First-principles data

orthorhombic MgInF5 in Immm
functional: HSE06
onset of strong absorption (10 per μm): 7.373 eV
reflectance at 589 nm: 2.431 %
refractive index at 589 nm: 1.369
extinction coefficient at 589 nm: 0.000
refractive index at 193 nm: 1.521
extinction coefficient at 193 nm: 0.002

Pu4LuCo3 in I4/mcm
functional: PBEsol
remark: doubtful
density: 14.80 g/cm³
mean distance to the nearest neighbour: 2.665 Å
lattice constant a: 10.13 Å
lattice constant c: 5.804 Å
mean distance from the Lu site to its 6 nearest neighbours: 2.784 Å

monoclinic ordered RbTe0.75Se0.25 in Pm, -3% biaxial strain in the (001) plane
functional: M08-HX
calculated smallest direct gap: 3.856 eV

wurtzite MgTe in P63mc
functional: HSE06
lattice constant a: 4.573 Å
lattice constant c: 7.441 Å
density: 3.744 g/cm³
mean distance to the nearest neighbour: 2.795 Å
shortest distance from Te to its first shell of neighbours: 2.795 Å
longest distance from Te to its first shell of neighbours: 2.801 Å
experimental value: a = 4.54, c = 7.395 Å, density 3.85 g/cm³ (wurtzite)

trigonal PtSn4 in P3_121
functional: r2SCAN
formation energy: -0.18 eV per atom

C14 TiCr2 in P63/mmc, -2.25% biaxial strain in the (10-10) plane
functional: CHGNet 0.3.0 (machine-learned potential)
volume: 13.3 Å³ per atom
experimental value: unstrained TiCr2 (P63/mmc): volume 14.05 Å³/atom (diffraction)

TaAg2 in Immm
functional: vdW-DF-cx
mean Fermi velocity: 4.448 10⁵ m/s

InGa2 in I4/mmm
functional: BEEF-vdW
density of states within about 0.2 eV of the Fermi level: 0.412 states/eV per atom
mean Fermi velocity: 10.74 10⁵ m/s

tetragonal CrAu2 in I4/mmm
functional: r2SCAN+rVV10
density of states within about 0.4 eV of the Fermi level: 0.508 states/eV per atom
largest spin moment on one atom: 3.767 μB
orbital moment of the most magnetic element: -0.040 μB

tetragonal CrPd3 in I4/mmm, -2.4% biaxial strain in the (001) plane, other dimensions held
functional: rMS-RPBEl
net magnetic moment: 0.78 μB per atom

rhombohedral IrRu6 in R-3m
functional: GAM
remark: doubtful: it includes the strain energy of another functional's geometry
formation energy: 0.07 eV per atom

orthorhombic GeSi2O6 in C222, +0.8% biaxial strain in the (001) plane
functional: r2SCAN
lattice constant a: 5.160 Å
lattice constant b: 9.097 Å
lattice constant c: 5.602 Å
density: 2.839 g/cm³
mean distance to the nearest neighbour: 1.625 Å
shortest distance from Si to its first shell of neighbours: 1.609 Å

tetragonal TaFeGa5 in P4/mmm
functional: rSCAN
reflectance at 589 nm: 50.69 %
refractive index at 589 nm: 3.409
extinction coefficient at 589 nm: 2.866
refractive index at 193 nm: 1.541
extinction coefficient at 193 nm: 3.208

MgFe2O3 in C2/m
functional: r2SCAN
volume: 9.6 Å³ per atom

tetragonal TiAuIn2 in P4/mmm
functional: LDA
formation energy: -0.30 eV per atom

monoclinic CuGeF4 in C2/c, at 6 GPa
functional: r2SCAN0
calculated band gap: 4.43 eV

rhombohedral TlCu2InCl6 in R-3, -1.5% uniaxial strain along [11-20]
functional: GW (G0W0 from r2SCAN)
calculated smallest direct gap: 2.744 eV

trigonal Hg2ZnSeTe2 in P3m1, at 6 GPa
functional: r2SCAN
volume: 28.1 Å³ per atom

Zr3Co8In in P3m1, spins ferromagnetic
functional: r2SCAN
calculated band gap: 0.00 eV

hexagonal DyFe3B2 in P6/mmm
functional: r2SCAN
density of states within about 0.2 eV of the Fermi level: 0.965 states/eV per atom
spin polarisation near the Fermi level: -68.69 %
largest spin moment on one atom: 4.722 μB

trigonal In3HfRh8 in P3m1
functional: PBEsol
calculated band gap: 0.00 eV

monoclinic La2AlLuO6 in Pm, -1% uniaxial strain along [001]
functional: PBEsol
energy relative to the unstrained cell: 0.033 meV/atom
uniaxial stress, positive in tension: 0.043 GPa

monoclinic MoOF4 in C2/c
functional: r2SCAN
remark: doubtful: it includes the strain energy of another functional's geometry
formation energy: -2.62 eV per atom
experimental value: MoOF4 (P21/c): formation enthalpy -1380 kJ/mol, or -2.384 eV/atom

BaFePdP2 in F222, on the lattice of BaFeNiP2
functional: HSE06
calculated band gap: 0.00 eV